- NaTaN2 (R-3m), +1.5% biaxial strain in the (0001) plane: HSE06@PBE calculated band-gap energy 2.45 eV
- Sn<sub>2</sub>GeSi<sub>7</sub> (Imm2), +4.5% shear strain between [001] and [100]: LDA calculated band-gap energy 0.00 eV
- CsBa<sub>2</sub>AsCl<sub>2</sub> (P-6m2), +1.5% uniaxial strain along [11-20]: GW (G₀W₀@PBE) calculated band-gap energy 1.74 eV
- K2OsCl3Br3 (Fmm2): PBE calculated band-gap energy 0.00 eV
- Ga<sub>3</sub>AlAs<sub>4</sub> (P-4m2), +2% biaxial strain in the (001) plane, other dimensions held: r2SCAN+D3(BJ) calculated band-gap energy 1.03 eV [measured: Ga0.75Al0.25As (alloy, F-43m): band gap 1.81 eV (film, 300 K, direct, reflectivity)]
- GaAlSb<sub>2</sub> (R3m): HSE06@PBE calculated band-gap energy 0.65 eV
- TiSnS (P3m1): WC calculated band-gap energy 0.00 eV
- BaMg2Bi2 (P-3m1), on the lattice of BaMg2Sb2: HSE06@PBE calculated band-gap energy 1.19 eV
- Cd3PbO4 (I4mm): rVV10 calculated band-gap energy 0.20 eV
- LuAP (Cm): rSCAN calculated band-gap energy 2.86 eV
- ScGaO<sub>3</sub> (C2/m): PBEsol calculated band-gap energy 4.03 eV
- SrZrTe<sub>6</sub>, two-dimensional crystal, +3.6% biaxial strain in its plane: PBE calculated band-gap energy 0.00 eV
- Zr<sub>2</sub>Ni<sub>2</sub>Ge<sub>3</sub>Si (Pm), +5.4% shear strain between [100] and [010]: PW91 calculated band-gap energy 0.00 eV
- magnesium hydride (Pnma): PBE0@PBE calculated band-gap energy 3.52 eV
- Zn<sub>7</sub>S<sub>5</sub>Se<sub>2</sub> (I-4m2), +3.38% shear strain between [001] and [100]: LAK calculated band-gap energy 2.83 eV
- AgGaTe2 (I-42d): LDA calculated band-gap energy 0.16 eV [measured: band gap 1.32 eV (chalcopyrite, 300 K)]
- Te<sub>3</sub>O<sub>4</sub> (Pmmm): optB88-vdW (remark: doubtful: the gap is so narrow that the bands may be crossed or inverted) calculated band-gap energy 0.04 eV
- CdTiN<sub>2</sub> (R-3m), -0.8% biaxial strain in the (0001) plane: PBE calculated band-gap energy 0.80 eV
- SrMg<sub>2</sub>Sb<sub>2</sub> (P-3m1): PBE0@PBE calculated band-gap energy 2.20 eV
- vanadium(III) oxychloride (Pmmn), -2.4% biaxial strain in the (001) plane, other dimensions held: vdW-DF2 calculated band-gap energy 0.00 eV [measured: unstrained VOCl (orthorhombic layered oxyhalide (FeOCl type), Pmmn): band gap 2.0 eV (optical absorption)]
- HfZr2TaN4 (P3m1), -0.5% biaxial strain in the (0001) plane: PBE calculated band-gap energy 0.00 eV
- EuAl2Si2 (P-3m1), +0.5% uniaxial strain along [0001]: WC calculated band-gap energy 0.00 eV
- Hf4Tl3 (P6/mmm): PBE calculated band-gap energy 0.00 eV
- TaAl (Cmmm): PBE calculated band-gap energy 0.00 eV [measured: TaAl (phase not stated): band gap 0 eV (metallic, no gap)]
- baddeleyite-type hafnium oxide: HSE06@PBE calculated band-gap energy 5.87 eV [measured: band gap 5.7 eV (monoclinic)]
- MoPt (P-6m2): PBEsol calculated band-gap energy 0.00 eV
- Ba<sub>2</sub>ZrPbO<sub>6</sub> (P4/mmm), +1.2% biaxial strain in the (001) plane: HSE06@PBE calculated band-gap energy 1.64 eV
- Hf<sub>2</sub>Zr<sub>5</sub>CN<sub>6</sub> (Cm), -2.4% biaxial strain in the (001) plane: PBE calculated band-gap energy 0.00 eV
- AgAl (P-6m2): TPSS calculated band-gap energy 0.00 eV
- Ga<sub>2</sub>TeSe (R3m), at 4 GPa: HSEsol calculated band-gap energy 0.54 eV [measured: GaTe0.5Se0.5 (alloy, monoclinic, C2/m): band gap 1.8 eV (nanostructure, photoluminescence)]
- MgCd<sub>2</sub>S<sub>3</sub> (P6<sub>3</sub>mc), +2% biaxial strain in the (10-10) plane: HSE06@PBE calculated band-gap energy 2.39 eV
- TaVNbCN<sub>2</sub> (Amm2), -3% biaxial strain in the (010) plane: r2SCAN calculated band-gap energy 0.00 eV